| formula | symmetry | system | lab value | theory | remark | result |
|---|---|---|---|---|---|---|
| Ag2 Ge1 Mg1 S4 | C2 | - | - | MACE-MPA-0+D3(BJ) (machine-learned potential) | - | atomic volume 22.0 Å3/atom |
| Ag1 Fe1 Mn1 O4 | Imma | - | - | PET-OMat-S (machine-learned potential) | not the ground state; without LO-TO splitting | top zone-centre optical mode 601 cm^-1 |
| I2 Na1 Tl1 | P4/mmm | - | - | PET-OMat-S (machine-learned potential) | - | atomic volume 36.5 Å3/atom |
| Ge1 O2 Pb1 Te1 | I4mm | - | - | MACE-MPA-0 (machine-learned potential) | without LO-TO splitting | top zone-centre optical mode 473 cm^-1 |
| Ni1 Pt1 Si2 | Pmn21 | +0.75% uniaxial deformation along [010] | - | DFT (PBE) | - | DOS within ~0.2 eV of EF 0.300 states/eV per atom; elastic strain energy 0.354 meV/atom; longitudinal stress in uniaxial tension (+) or compression (−) 1.168 GPa |
| elemental silicon-III | - | biaxially strained by +1% in the (001) plane | - | DFT-LDA | - | lowest zone-center optical phonon frequency (negative if imaginary) 144.9 cm^-1 |
| Sr2Pt5Mg5 | Amm2 | - | - | DFT (PBEsol) | - | DOS within ~0.4 eV of EF 0.385 states/eV per atom |
| PbSn2C3 | P3m1 | -2% uniaxial strain along [0001] | - | GW (G₀W₀@PBE) | - | calculated Eg 0.35 eV |
| ordered Cd0.5Hg0.5Se0.5Te0.5 | R3m | at the lattice parameters of MgHgSeTe | - | DFT (PBEsol) | without LO-TO splitting | top zone-centre optical mode 169 cm^-1 |
| Co3 Ni1 Si4 | R3 | biaxially strained by -3% in the (0001) plane | - | r2SCAN meta-GGA | - | DOS within ~0.2 eV of EF 0.401 states/eV per atom |
| Al1 Bi1 Rh4 Zr2 | R-3m | - | - | PET-OMAD-S (machine-learned potential) | - | lowest zone-center optical phonon frequency (negative if imaginary) 63.97 cm^-1 |
| ordered PbS0.25Se0.5Te0.25 | Pmm2 | biaxially strained by -3% in the (001) plane | - | rev-vdW-DF2 | doubtful: the gap is so narrow that the bands may be inverted | directionally averaged hole effective mass (harmonic mean) 0.195 m_0 |
| Mg5S4Se | I-4m2 | - | - | DFT (PBEsol) | - | electron effective mass m* 0.24 m_0 |
| Hf1 O5 W1 | Cm | (100) biaxial strain, ε∥ = +1%, ε⊥ = 0 | - | DFT (PBEsol) | - | mean in-plane normal stress in the tension-positive convention 3.680 GPa |
| ordered Ba0.5Sr0.5Hf0.5Zr0.5O3 | R-3m | +2% uniaxial deformation along [1-100] | - | DFT (PBEsol) | doubtful | directionally averaged hole effective mass (harmonic mean) 1.201 m_0 |
| As1 Bi1 Ca1 Sn2 | P3m1 | - | - | PET-OMAD-S (machine-learned potential) | - | stiffness matrix element C11 50.31 GPa; stiffness matrix element C12 62.18 GPa; stiffness matrix element C13 23.24 GPa; stiffness matrix element C33 62.75 GPa; stiffness matrix element C44 12.07 GPa |
| ordered Cd0.25Zn0.75O | Cm | biaxially strained by +3.6% in the (001) plane | - | DFT (PBEsol) | - | longest Zn–neighbour distance in the first coordination sphere 2.041 Å; strain perpendicular to the (001) plane -4.739 % |
| In1 N4 Sc2 Y1 | R-3m | -2.4% uniaxial deformation along [0001] | - | r2SCAN meta-GGA | - | directionally averaged hole effective mass (harmonic mean) 0.592 m_0 |
| Ba2 Nb1 O6 Ti1 | P4/mmm | +2% uniaxial deformation along [100] | - | DFT (PBE) | - | lattice parameter c 8.128 Å; ρ 6.167 g/cm3; mean nearest-neighbour distance 2.198 Å; shortest Ti–neighbor distance in the first coordination shell 2.033 Å; longest Ti–neighbour distance in the first coordination sphere 2.084 Å; mean transverse strain ε_trans -0.475 % |
| C3 N1 Ti4 | Pm-3m | - | - | GFN1-xTB (tight binding) | - | atomic volume 9.7 Å3/atom |
| ordered ZnS0.5Se0.5 | R3m | - | - | HSE06@PBE | - | calculated Eg 2.60 eV |
| Ti2CoCu | P4/mmm | - | - | WC | - | DOS within ~0.2 eV of EF 1.236 states/eV per atom; average vF 2.378 10⁵ m/s; DOS spin polarization near EF 0.50 % |
| antimony(III) selenide (Sb2Se3) | - | sheet, under an in-plane biaxial strain of +1% | - | SevenNet-0 (machine-learned potential) | - | elastic strain energy 0.645 meV/atom; mean in-plane 2D stress (positive = tensile) 0.221 N/m |
| MgZnHf2O6 | R3 | - | - | HSE06@PBE | - | calculated minimum direct band gap 5.748 eV |
| δ-vanadium(III) nitride | - | - | volume 8.77 Å³/atom (diffraction) | DFT (PBE) | - | atomic volume 8.8 Å3/atom |
| WC-type niobium(III) nitride | P-6m2 | - | a = 2.95, c = 2.772 Å (WC type, N-deficient, NbN0.80-NbN0.90); NbN (hexagonal): density 8.4 g/cm³ | DFT (PBEsol) | - | ρ 8.341 g/cm3; mean nearest-neighbour distance 2.215 Å; cell length a 2.934 Å; lattice parameter c 2.856 Å; closest interatomic contact involving niobium 2.215 Å |
| Ba1 Cu1 O4 Zr1 | I4mm | under 4 GPa | - | DFT (PBE) | - | atomic volume 13.4 Å3/atom |
| ordered Ba0.5Ca0.5AuSi | Pmm2 | -1.5% uniaxial deformation along [001] | - | DFT (PBEsol) | doubtful | elastic strain energy 1.739 meV/atom |
| ScBN2 | Pmm2 | on the lattice of GaBN2 | - | DFT-LDA | - | DOS within ~0.2 eV of EF 0.172 states/eV per atom |
| Au2 Na3 | P4/mmm | under 2 GPa | - | DFT-LDA | - | calculated Eg 0.00 eV |
| Ag2 Ni3 Sn2 | C2/m | (001) biaxial strain, ε∥ = -3.6%, ε⊥ = 0 | - | MACE-MPA-0 (machine-learned potential) | - | elastic strain energy 25.42 meV/atom; mean in-plane normal stress in the tension-positive convention -7.101 GPa |
| 3R-tantalum(IV) selenide | - | - | - | r2SCAN+rVV10 | - | DOS within ~0.2 eV of EF 0.752 states/eV per atom; average vF 2.759 10⁵ m/s |